First-principles data

| Formula | Space group | Case | observed | Method | Remark | Result |
|---|---|---|---|---|---|---|
| ScPd2CuGa2 | P-3m1 | - | - | PET-OMat-S (machine-learned potential) | - | isotropic shear modulus μ (Hill approximation) 22.50 GPa; Young's modulus (Voigt–Reuss–Hill average) 63.27 GPa; second-order elastic constant C11 197.9 GPa; second-order elastic constant C12 115.4 GPa; second-order elastic constant C13 76.30 GPa; second-order elastic constant C33 125.4 GPa |
| chalcopyrite magnesium silicon arsenide | I-42d, No. 122 | - | - | rMS-RPBEl | - | volume per atom 24.0 Å^3/atom |
| FeCsF6 | R-3m, No. 166 | on the lattice of FrFeF6 | - | HSE | - | mean nearest-neighbour (NN) spacing 1.934 Å; average distance from the Cs site to its 12 nearest neighbors 3.325 Å |
| W2S3Te | P3m1, No. 156 | -2% uniaxial strain along [11-20] | - | r2SCAN+D3(BJ) | - | mean transverse strain ε_trans 0.334 % |
| SrBaN6Cl2 | Pm, No. 6 | - | - | GGA-PBEsol | - | bulk modulus B 42 GPa |
| LuK3Br6 | R3, No. 146 | - | - | r²SCAN | - | formation energy per atom -2.15 eV/atom |
| ZnPd2Ti | I4/mmm, No. 139 | - | - | GGA-PBEsol | - | volume per atom 14.3 Å^3/atom |
| 1T-tantalum(IV) sulfide | P-3m1, No. 164 | - | - | GW (G0W0@PBEsol) | - | DOS near E_F (about ±0.2 eV) 0.478 states/eV per atom; average v_F 5.499 10⁵ m/s |
| BaPdBi2 | Cmcm | - | - | GGA-PBEsol | - | lowest zone-center optical phonon frequency (negative if imaginary) 21.11 cm⁻¹ |
| LiGePSe | R3m | - | - | r²SCAN | - | lowest zone-center optical phonon frequency (negative if imaginary) 62.17 cm⁻¹ |
| AlGeS2 | R-3m, No. 166 | - | - | PET-OMAD-S (machine-learned potential) | - | lowest zone-center optical phonon frequency (negative if imaginary) 98.56 cm⁻¹ |
| ScNaSeTe | R3m, No. 160 | - | - | GGA-PBEsol | - | volume per atom 25.1 Å^3/atom |
| Sc3N2 | P-3m1, No. 164 | +1.5% biaxial strain in the (0001) plane, other dimensions held | - | r²SCAN | - | lowest zone-center optical phonon frequency (negative if imaginary) 147.5 cm⁻¹ |
| InP | P42/mnm | - | InP (cubic, F-43m): bulk modulus 71 GPa | GGA-PBEsol | - | bulk modulus B 61 GPa |
| CuMo4 | I4/m, No. 87 | - | - | r²SCAN | - | volume per atom 15.0 Å^3/atom |
| RuFeSi2 | P4/mmm, No. 123 | - | - | PET-OMAD-S (machine-learned potential) | - | volume per atom 11.4 Å^3/atom |
| HgZn4Se2Te3 | R3m | - | - | mBEEF | doubtful: it includes the strain energy of another functional's geometry | formation energy per atom -0.49 eV/atom |
| Ti2CGe | R3m, No. 160 | - | - | r²SCAN | - | DOS near E_F (about ±0.2 eV) 0.430 states/eV per atom; average v_F 4.733 10⁵ m/s; direction-averaged Drude plasma frequency 4.874 eV; intraband plasma frequency ω_p (E ∥ ab) 5.510 eV; intraband plasma frequency ω_p (E ∥ c) 3.249 eV; product of resistivity and electron mean free path, averaged over directions 12.00 10⁻¹⁶ Ω m² |
| SnPbK2P2 | P3m1, No. 156 | - | - | DFT-LDA | - | formation energy per atom -0.36 eV/atom |
| hexagonal gallium(III) phosphide | - | -2.25% biaxial strain in the (11-20) plane | unstrained GaP (F-43m): volume 20.24 Å³/atom (diffraction) | PET-MAD-S 1.6 (machine-learned potential) | - | volume per atom 19.6 Å^3/atom |
| SnZr2 | Cmmm, No. 65 | - | - | GGA-PBEsol | - | volume per atom 21.5 Å^3/atom |
| Ag2PbSe2 | P-3m1, No. 164 | - | - | PET-MAD-S 1.6 (machine-learned potential) | - | second-order elastic constant C44 19.99 GPa; VRH Poisson's ratio 0.362; polycrystalline longitudinal sound velocity 3.066 km/s; aggregate shear-wave velocity V_S 1.426 km/s; elastic Debye temperature θ_D 164.0 K |
| Hg2BeSe3 | Cmc2_1, No. 36 | - | - | MACE-MPA-0+D3(BJ) (machine-learned potential) | - | bulk modulus B 60 GPa |
| dimagnesium silicide | P-62m, No. 189 | - | - | GGA-PBEsol | - | lowest zone-center optical phonon frequency (negative if imaginary) 129.8 cm⁻¹ |